{"compound": "Al4Zn", "space_group": "Ccce, orthorhombic", "method": "PBEsol", "volumetric mass density [g/cm^3]": 3.299, "average distance from each atom to its closest neighbor [angstrom]": 2.528, "a-axis length [angstrom]": 5.631, "b-axis lattice constant [angstrom]": 11.24, "c-axis lattice parameter [angstrom]": 5.515, "average of the 8 shortest interatomic distances from the Zn site [angstrom]": 2.572}
{"compound": "PdPtGeSi", "space_group": "P2_1/m, monoclinic", "method": "PBE", "volumetric mass density [g/cm^3]": 10.42, "average distance from each atom to its closest neighbor [angstrom]": 2.470, "a-axis length [angstrom]": 5.705, "b-axis lattice constant [angstrom]": 3.632, "c-axis lattice parameter [angstrom]": 6.188, "conventional unit cell angle β [deg]": 90.05}
{"compound": "CuH2N", "space_group": "I-4, tetragonal", "system": "at 2 gigapascals", "method": "r2SCAN", "volumetric mass density [g/cm^3]": 3.401, "average distance from each atom to its closest neighbor [angstrom]": 1.261, "first-shell ⟨d⟩ at the Cu site [angstrom]": 2.550}
{"compound": "Zn2NCl", "space_group": "P3m1, trigonal", "method": "PBE+D3(BJ)", "volumetric mass density [g/cm^3]": 4.534, "average distance from each atom to its closest neighbor [angstrom]": 2.052, "a-axis length [angstrom]": 3.439, "c-axis lattice parameter [angstrom]": 6.444, "average of the 3 shortest interatomic distances from the Cl site [angstrom]": 2.440}
{"compound": "NbLaPb2O6", "space_group": "Pmm2, orthorhombic", "method": "LDA", "volumetric mass density [g/cm^3]": 7.478, "average distance from each atom to its closest neighbor [angstrom]": 2.067, "a-axis length [angstrom]": 3.932, "b-axis lattice constant [angstrom]": 7.871, "c-axis lattice parameter [angstrom]": 5.325, "average of the 6 shortest interatomic distances from the La site [angstrom]": 2.429}
{"compound": "TiTaN2O", "space_group": "Fmmm", "method": "PBEsol", "volumetric mass density [g/cm^3]": 8.025, "average distance from each atom to its closest neighbor [angstrom]": 2.011, "a-axis length [angstrom]": 7.385, "b-axis lattice constant [angstrom]": 7.584, "c-axis lattice parameter [angstrom]": 8.065, "average of the 8 shortest interatomic distances from the Ti site [angstrom]": 2.492}
{"compound": "cubic Sn2Bi2O7", "system": "+1.5% biaxial strain parallel to (001)", "method": "PBEsol", "volumetric mass density [g/cm^3]": 8.345, "average distance from each atom to its closest neighbor [angstrom]": 2.146, "min. Sn–1NN distance [angstrom]": 2.079, "first-shell Sn bond distance (max.) [angstrom]": 2.093, "out-of-plane strain ε_⊥ for the (001) orientation [%]": -1.247}
{"compound": "HfGeTi2O8", "space_group": "Pmm2, orthorhombic", "method": "r2SCAN", "volumetric mass density [g/cm^3]": 5.791, "average distance from each atom to its closest neighbor [angstrom]": 1.887, "a-axis length [angstrom]": 3.076, "b-axis lattice constant [angstrom]": 3.709, "average of the 4 shortest interatomic distances from the Ge site [angstrom]": 1.880}
{"compound": "Pd4B3", "space_group": "C2/c, monoclinic", "method": "PBEsol", "volumetric mass density [g/cm^3]": 9.884, "average distance from each atom to its closest neighbor [angstrom]": 2.144, "a-axis length [angstrom]": 6.736, "b-axis lattice constant [angstrom]": 5.412, "c-axis lattice parameter [angstrom]": 8.574, "conventional unit cell angle β [deg]": 99.96}
{"compound": "TiCo", "space_group": "Pm-3m", "measured": "a = 2.986 Å (CsCl type)", "method": "PBEsol", "volumetric mass density [g/cm^3]": 7.009, "average distance from each atom to its closest neighbor [angstrom]": 2.542, "a-axis length [angstrom]": 2.936, "average of the 8 shortest interatomic distances from the Ti site [angstrom]": 2.542}
{"compound": "InGaBi2", "space_group": "P-4m2", "method": "PBEsol", "volumetric mass density [g/cm^3]": 7.181, "average distance from each atom to its closest neighbor [angstrom]": 2.798, "a-axis length [angstrom]": 4.614, "c-axis lattice parameter [angstrom]": 6.544, "average of the 4 shortest interatomic distances from the Bi site [angstrom]": 2.830}
{"compound": "Ruddlesden-Popper SnBa2O4", "space_group": "I4/mmm, tetragonal", "measured": "a = 4.141, c = 13.283 Å (powder); SnBa2O4 (I4/mmm): density = 6.4 g/cm³ (nanostructure, experimental, nanocrystalline powder, hydrostatic in toluene)", "method": "PBE", "volumetric mass density [g/cm^3]": 6.395, "average distance from each atom to its closest neighbor [angstrom]": 2.256, "a-axis length [angstrom]": 4.210, "c-axis lattice parameter [angstrom]": 13.40, "average of the 6 shortest interatomic distances from the Sn site [angstrom]": 2.098}
{"compound": "Cd4Zn2Se3Te3", "space_group": "P3m1, trigonal", "method": "PBEsol", "volumetric mass density [g/cm^3]": 5.705, "average distance from each atom to its closest neighbor [angstrom]": 2.608, "a-axis length [angstrom]": 4.335, "c-axis lattice parameter [angstrom]": 21.46, "average of the 4 shortest interatomic distances from the Zn site [angstrom]": 2.594}
{"compound": "BiAgS2", "space_group": "R-3m, rhombohedral", "measured": "a = 4.07, c = 19.06 Å (β, matildite); BiAgS2 (matildite, P-3m1): density = 6.9 g/cm³", "method": "PBE", "volumetric mass density [g/cm^3]": 7.011, "average distance from each atom to its closest neighbor [angstrom]": 2.811, "a-axis length [angstrom]": 4.047, "c-axis lattice parameter [angstrom]": 19.08, "average of the 6 shortest interatomic distances from the Ag site [angstrom]": 2.796}
{"compound": "Ir4ScGd", "space_group": "F-43m, cubic", "method": "PBEsol", "volumetric mass density [g/cm^3]": 15.74, "average distance from each atom to its closest neighbor [angstrom]": 2.773, "a-axis length [angstrom]": 7.427, "average of the 16 shortest interatomic distances from the Gd site [angstrom]": 3.114}
{"compound": "CoSnPF", "space_group": "P4/mmm, tetragonal", "method": "PBE", "volumetric mass density [g/cm^3]": 5.347, "average distance from each atom to its closest neighbor [angstrom]": 2.284, "a-axis length [angstrom]": 3.934, "c-axis lattice parameter [angstrom]": 4.567, "average of the 2 shortest interatomic distances from the Co site [angstrom]": 2.284}